{"formula": "BaSrTi₂O₆ (BST50)", "sg": "Fm-3m", "xc": "PBEsol", "formation energy [eV/atom]": -3.24}
{"formula": "Mg10Si3O14(OH)4", "sg": "Pnn2", "xc": "HSEsol", "calculated least direct gap [eV]": 7.19}
{"formula": "K2Ca(CO3)2", "sg": "R-3m", "xc": "optB86b-vdW", "elastic constant C33 [GPa]": 53.8, "elastic constant C44 [GPa]": 12.2, "elastic constant C66 [GPa]": 42.8}
{"formula": "NiO", "sg": "Fm-3m", "xc": "HSE06", "lattice constant a [Å]": 4.175, "experiment": "a = 4.18 Å (NaCl type, phase in directionally solidified NiO-Gd2O3 eutectic, X-ray diffraction)"}
{"formula": "gamma-germanium(IV) nitride", "sg": "Fd-3m", "case": "geometry optimized with r2SCAN", "xc": "evGW0", "calculated band gap [eV]": 3.70}
{"formula": "As₃Sn₄", "sg": "R-3m", "xc": "HSE06", "lattice constant a [Å]": 4.092, "lattice constant c [Å]": 37.061, "experiment": "a = 4.087, c = 36.045 Å (X-ray diffraction)"}
{"formula": "KSi2P3", "sg": "C2/c", "xc": "HSE06", "volume [Å³/atom]": 22.7, "experiment": "volume 22.44 Å³/atom (296 K, diffraction)"}
{"formula": "LiSrAl₃N₄ (strontium lithium nitridoaluminate)", "sg": "P-1", "xc": "PBE", "formation energy [eV/atom]": -1.14}
{"formula": "rocksalt yttrium mononitride", "xc": "SCAN", "lattice constant a [Å]": 4.887, "experiment": "a = 4.894 Å (diffraction)"}
{"formula": "Be (beryllium)", "sg": "P6₃/mmc", "xc": "PET-OMat, harmonic, on a structure that the potential relaxed and DFT didn't", "remark": "the same as without the splitting, since it has no polar mode", "highest phonon at Γ with LO-TO splitting [cm⁻¹]": 726}
{"formula": "Bi2Hg3S2Cl8", "sg": "C2/m", "case": "on the r2SCAN+rVV10 structure", "xc": "QSGW with the vertex", "calculated least direct gap [eV]": 5.10, "experiment": "band gap 3.26 eV (optical measurement)"}
{"formula": "C15 HfMo₂", "xc": "r2SCAN+D4", "volume [Å³/atom]": 17.8, "experiment": "volume 17.97 Å³/atom (diffraction)"}